BaSrO2 [Fd-3m]
functional: HISS
calculated band gap by HISS: 4.50 eV
calculated excess of the least direct gap over the band gap by HISS: 0.00 eV

BaSrMgAs$_2$ [#36]
functional: r2SCAN+rVV10
formation energy: -1.30 eV per atom

Mn$_4$C [#221]
functional: r²SCAN
formation energy: -0.08 eV per atom

Fe$_2$AlGe [#225]
functional: r²SCAN
calculated band gap: 0.00 eV

Zr$_2$Zn$_2$Al [#127]
functional: r²SCAN
formation energy: -0.41 eV per atom

Y$_{10}$NiAl$_3$ [#194], (21-30)-oriented surface
functional: r²SCAN
surface energy: 1.15 J/m²

V$_3$C$_2$ [#71]
functional: PBEsol+DMFT at 600 K with a fixed double counting, paramagnetic
paramagnet's gap by DMFT: 0.0 eV
mass enhancement by DMFT: 1.29
electronic heat capacity coefficient γ by DMFT, per formula unit: 8.1 mJ/(mol K²)
largest instantaneous local moment along one axis by DMFT: 1.80 μB
paramagnet's largest lasting local moment along one axis by DMFT: 0.24 μB

Fe$_2$Co$_3$ [#139]
functional: the RPA on formation and cohesion (on r2SCAN's orbitals)
cohesive energy by the RPA: 4.31 eV per atom

Sb$_4$As$_2$Se$_3$ [#12]
functional: HSE
calculated band gap: 0.00 eV

Rb$_4$HgS$_3$ [#9]
functional: HSE
calculated least direct gap: 2.73 eV
calculated band gap with spin-orbit coupling: 2.73 eV

MnB$_2$ [#191]
functional: GGA-PBEsol
formation energy: -0.32 eV per atom
experiment: formation enthalpy -63.4 kJ/mol, or -0.219 eV per atom (at 298 K, by high-temperature solution calorimetry)

VNiSi [#62]
functional: r²SCAN
density: 6.25 g/cm³
energy above competing phases: -51 meV/atom
cohesive energy: 5.28 eV/atom
states at Fermi level: 0.24 per eV per atom

CaMgTe$_2$ [#166]
functional: r²SCAN
bulk modulus: 45 GPa

Mg3Fe20B6 [Fm-3m]
functional: r²SCAN
formation energy: -0.11 eV per atom

CeMnH$_4$ [#63]
functional: a test of r2SCAN's magnetic order (no splitting calculated)
remark: not an altermagnet
mean altermagnetic splitting in HSE06: 0.000 eV

ZrPdSn [#194]
functional: r2SCANh
density: 9.12 g/cm³
energy above competing phases: 184 meV/atom
experiment: ZrPdSn (AgAsMg type, F-43m): density 8.32 g/cm³ (powder, X-ray density)

ordered Ba$_{0.75}$Sr$_{0.25}$TiO$_3$ [#107]
functional: r²SCAN
volume: 12.7 Å³ per atom

ordered TeBrCl [#1]
functional: a photovoltaic cell's simulation (drift-diffusion, with HSE06's gap and AMSET on r2SCAN's bands)
cell efficiency under the laser at 520 nm: 43.5 %
fill factor under the laser at 520 nm: 85 %
short-circuit current per watt under the laser at 520 nm: 396 mA/W
open-circuit voltage under the laser at 520 nm: 1.29 V

HfVMo [#74], (110)-oriented surface
functional: r²SCAN
work function: 3.67 eV

Ca$_2$RuH$_4$ [#63]
functional: r²SCAN
formation energy: -0.56 eV per atom

AgGa(SeO$_4$)$_2$ [#12], (10-1)-oriented surface
functional: r2SCAN+rVV10
surface energy: 0.56 J/m²

Ti2O(PO4)2·2H2O [P-1]
functional: r2SCAN+rVV10
shear modulus: 29 GPa
Young's modulus: 70 GPa

Zr$_5$NbC$_6$ [#12]
functional: r²SCAN
bulk modulus: 244 GPa

ZrPtGe [#216]
functional: AMSET (on r2SCAN's bands)
mobility of electrons in the cell: 61.6 cm²/(V s)
mobility of holes in the cell: 120.0 cm²/(V s)

V4Zn [I4/mmm]
functional: the RPA on formation and cohesion (on r2SCAN's orbitals)
formation energy by the RPA: 0.06 eV per atom

ordered MgTe$_{0.8}$Se$_{0.2}$ [#139]
functional: the RPA on formation and cohesion (on r2SCAN's orbitals)
cohesive energy by the RPA: 2.94 eV per atom
formation energy by the RPA: -1.13 eV per atom

ilmenite-type MgGeO$_3$
functional: r²SCAN
bulk modulus: 188 GPa
experiment: bulk modulus 195 GPa (ilmenite, diamond-anvil powder XRD)

ordered K$_{1.5}$Na$_{0.5}$SO$_4$ [#164]
functional: r²SCAN
density: 2.73 g/cm³
energy above competing phases: -4 meV/atom
cohesive energy: 4.34 eV/atom
experiment: density 2.7 g/cm³ (glaserite (aphthitalite))

ZrTa$_2$C$_3$ [#164], (10-12)-oriented surface
functional: r²SCAN
surface energy: 1.73 J/m²

HoTa$_7$O$_{19}$ [#188]
functional: HSE
remark: 4f levels left out
calculated least direct gap: 4.84 eV
calculated band gap with spin-orbit coupling: 4.64 eV

Tl2HgSiSe4 [I-42m], (110) surface
functional: r²SCAN
ionization potential: 4.81 eV

CaPd$_5$As$_2$ [#71]
functional: r²SCAN
density: 8.51 g/cm³
energy above competing phases: 34 meV/atom
states at Fermi level: 0.65 per eV per atom